Calculated properties

high-temperature clinoenstatite (magnesium metasilicate) [C2/c] was studied in rigid-ion Morse (force field), where its volume equals 11.0 Å³/atom. Measurements on MgSiO3 (Pbca) find a volume of 10.43 Å³/atom (diffraction).

H2 K1 Na1 S2 [Pm] was studied in PBE, where its volume equals 21.7 Å³/atom.

Within r²SCAN, rocksalt scandium arsenide is found to have a volume of 20.6 Å³/atom. In experiments on ScAs (Fm-3m), the volume is 20.39 Å³/atom (diffraction).

Within Stillinger-Weber (force field), Cd1 Se2 Zn1 [P63mc] (-1.5% biaxial strain in the (0001) plane) is found to have a volume of 24.6 Å³/atom.

hexagonal Na3Sb [P63/mmc] (-0.75% biaxial strain in the (0001) plane) was studied in PET-OMAD-S (machine-learned potential), where its volume equals 28.5 Å³/atom. In experiments on unstrained Na3Sb (P63/mmc), the volume is 29.48 Å³/atom (diffraction).

TiTaC2 [R-3m] (+3% biaxial strain in the (0001) plane) was studied in PBEsol, where its volume equals 10.9 Å³/atom.

N2 S1 Sn2 [P63/mmc] was studied in PET-OMAD-S (machine-learned potential), where its volume equals 14.9 Å³/atom.

Within revPBE, Co3 Fe1 [Pm-3m] is found to have a volume of 11.3 Å³/atom.

Mo1 Se8 W3 [Pmm2] (+2% biaxial strain in the (010) plane) was studied in PBE+D3(BJ), where its volume equals 20.4 Å³/atom.

Within PBE, Nb1 Pt6 Si6 [P6/mmm] (at 10 GPa) is found to have a volume of 14.9 Å³/atom.

Ti2NbVN4 [R3m] (+1.5% biaxial strain in the (10-10) plane) was studied in MACE-MPA-0 (machine-learned potential), where its volume equals 9.8 Å³/atom.

Hf2TiS6 [Immm] was studied in MACE-MPA-0 (machine-learned potential) (remark: doubtful: it relaxed to a cell whose proportions differ from the given one's by over 8%), where its volume equals 19.3 Å³/atom.